ordered Ge₁.₅Si₁.₅N₄ (P6̄) by PET-OMat-S (machine-learned potential) → atomic volume 12 Å^3/atom
Cd₂Mg₃S₃Se₃Zn (Cm) by PET-MAD-S 1.6 (machine-learned potential) → atomic volume 25 Å^3/atom
hcp Mg (P6₃/mmc) by r²SCAN → atomic volume 22 Å^3/atom; vs lab value: volume = 23.79 Å³/atom (diffraction)
rocksalt CaS by PBEsol → atomic volume 23 Å^3/atom; vs lab value: volume = 23.03 Å³/atom (diffraction)
HfIr₂Si₄Ti (Pm), -3% axial strain in the [010] direction by r²SCAN → atomic volume 15 Å^3/atom
O₂Ti-II (Pbcn), -3% axial strain in the [010] direction by PBE → atomic volume 10 Å^3/atom; vs lab value: unstrained O2Ti (P42/mnm): volume = 10.41 Å³/atom (diffraction)
AuNiSn₂ (P3m1) by PBEsol → atomic volume 20 Å^3/atom
β-Sn3N4 (P63/m) by LDA → atomic volume 16 Å^3/atom